When V2CrB6 in P6/mmm, No. 191 is calculated with MS-PBEl, the density of electronic states g(E) within roughly 0.2 eV on either side of the Fermi level is 0.407 states/eV per atom, the near-EF spin polarization is -3.23 % and the highest spin magnetic moment among all atomic sites is 1.583 μ_B. We ran r2SCAN+D4 on C14H16Cl2N2O6 in P-1, No. 2 (-2.4% (100) biaxial strain) and found that its atomic volume is 9.2 Å^3/atom. In the lab, unstrained C14H16Cl2N2O6 (P-1) shows a volume of 9.91 Å³/atom (180 K, diffraction). When MgCdSe2 in Amm2 (on the lattice of MgCdTe2) is calculated with LDA, the conduction-band effective mass is 0.16 m₀. When Ga5N2PAs2 in R3m, No. 160 is calculated with r²SCAN, the enthalpy of formation is -0.24 eV/atom.